Calculated properties

[HSE06 hybrid DFT] Ag2ZnPbO4 (space group I-4): electron band mass = 0.12 mₑ
[r2SCAN meta-GGA] CsCl-type NiMn, +3% uniaxial strain along [111]: electronic density of states near the Fermi level (within about 0.2 eV) = 0.520 states/eV per atom, Fermi-surface average of vF = 4.259 10⁵ m/s, near-EF spin polarization = -38.48 %, maximum local spin moment = 3.896 μ_B, ΔE vs. the undeformed cell = 9.798 meV/atom, uniaxial stress (tension positive) = 8.106 GPa
[r2SCAN+D3(BJ)] Cd3Hg2S5 (space group R3m), -2% uniaxial strain along [0001]: mean atomic volume = 25 A^3/atom
[optB88-vdW] YNbO4 (space group P2/c), -1.2% uniaxial strain along [100]: theoretical min. direct gap = 3.788 eV; vs expt.: unstrained YNbO4 (monoclinic fergusonite, C2/c): band gap 4.55 eV (powder, UV-vis diffuse reflectance)